First-principles data

When Ba<sub>3</sub>La [P-6m2] (in the unit cell of Ba<sub>3</sub>Sr) is calculated with r2SCAN, the lowest zone-center optical phonon frequency (negative if imaginary) is 15.32 1/cm.
When WRuAl2 [Ama2] (on the lattice of WRuIr2) is calculated with HSE06, the calculated band gap is 0.0 eV.
When Ru (uniaxial strain ε = +2% along [1-100]) is calculated with AM05, the mean density of states in a window of roughly ±0.2 eV centred on E<sub>F</sub> is 0.777 states/eV per atom, the average Fermi velocity is 6.639 10⁵ m/s, the total energy per atom referenced to zero strain is 8.633 meV atom⁻¹ and the uniaxial tensile stress (negative in compression) is 10.47 GPa.
When ordered MgS<sub>0.5</sub>Se<sub>0.5</sub> [I-42d] ((001) plane strained biaxially by -3%, remaining dimensions unchanged) is calculated with PET-OMAD-S+D3(BJ) (machine-learned potential), the total energy per atom referenced to zero strain is 15.89 meV atom⁻¹ and the mean biaxial stress (tension positive) is -3.839 GPa.
We ran r2SCAN on Ru<sub>2</sub>Si [Fm-3m] and found that its lowest zone-center optical phonon frequency (negative if imaginary) is 193.3 1/cm.
We ran GFN1-xTB (tight binding) on In<sub>6</sub>PAs<sub>5</sub> [C222] and found that its atomic volume is 28 Å³ per atom.
We ran PBEsol on Pt<sub>2</sub>Ag [I4/mmm] and found that its bulk resistivity at room temperature is 15 μΩ-cm.
We ran r2SCAN0 on Sc<sub>2</sub>In<sub>2</sub>Se<sub>5</sub>S [Cm] and found that its calculated band gap is 2.4 eV.
When AuSb [I4/mmm] is calculated with LAK (remark: doubtful: it includes the strain energy of another functional's geometry), the formation enthalpy is 0.1 eV atom⁻¹.
We ran PET-MAD-S 1.6 (machine-learned potential) on ordered Zn<sub>0.5</sub>Cd<sub>0.5</sub>O [P-4m2] and found that its E<sub>mix</sub> (ref. ZnO and CdO, both F-43m) is 18.08 meV atom⁻¹.
When Ba10CaLa [I4/mmm] (-2% biaxial strain in the (100) plane) is calculated with MACE-MPA-0 (machine-learned potential), the lowest zone-center optical phonon frequency (negative if imaginary) is 24.26 1/cm.
We ran r2SCAN on Hg8SSe7 [P3m1] and found that its formation enthalpy is -0.2 eV atom⁻¹.
When SnGeSeTe [R3m] (pressurized to 0.5 GPa) is calculated with LDA, the calculated band gap is 0.2 eV.
As measured, AlNbO4 (C2/m) has a thermal conductivity of 2 W/(m K) (polycrystal, 90.6% dense, 298 K, laser flash with DSC heat capacity). When monoclinic AlNbO<sub>4</sub> is calculated with r2SCAN, the lowest zone-center optical phonon frequency (negative if imaginary) is 124.9 1/cm, the isotropic average of the lattice thermal conductivity tensor at 300 K is 16.64 W m-1 K-1 and the average κ<sub>L</sub> at 300 K (isotopically pure) is 16.65 W m-1 K-1.
We ran r2SCAN on RbCdClBr2 [P21/m] (+0.75% biaxial strain in the (001) plane) and found that its static k value is 8.
We ran MS1 on HgMoN2 [P63mc] and found that its mean density of states in a window of roughly ±0.2 eV centred on E<sub>F</sub> is 0.201 states/eV per atom.
We ran HSE06+D3 on AgAuN<sub>4</sub>Te<sub>2</sub> [P-1] and found that its d<sub>max</sub> from Te to its first coordination shell is 2.680 Å.
We ran LC-ωPBE on CsRbPdF<sub>4</sub> [Pmmm] and found that its atomic volume is 24 Å³ per atom.
We ran r2SCAN on YInSSe [R3m] (remark: doubtful) and found that its conduction-band effective mass is 0.90 m_e.
When TaMoS<sub>3</sub>Te [P3m1] (biaxially strained by -1% in the (0001) plane) is calculated with rVV10 (remark: doubtful: two programs disagree under rVV10), the mean density of states in a window of roughly ±0.2 eV centred on E<sub>F</sub> is 0.597 states/eV per atom.
When Rb2SiF2Cl4 [C2/m] is calculated with r2SCAN0, the atomic volume is 25 Å³ per atom.
As measured, Au3Zn (Cmce) has a volume of 16.26 Å³/atom (diffraction). When Au3Zn [P-6m2] is calculated with MACE-MPA-0 (machine-learned potential), the atomic volume is 17 Å³ per atom.
When SO<sub>2</sub>Cl<sub>2</sub> [Fdd2] is calculated with r2SCAN+D3(BJ) (remark: without LO-TO splitting), the highest optical phonon frequency at Γ is 1425 1/cm.
When TeSeO<sub>6</sub> [R-3] (uniaxial strain ε = +1.2% along [0001]) is calculated with AM05 (remark: doubtful), the one-third of the trace of the high-frequency dielectric tensor is 6.096 and the long-wavelength index of refraction (isotropic average) is 2.469.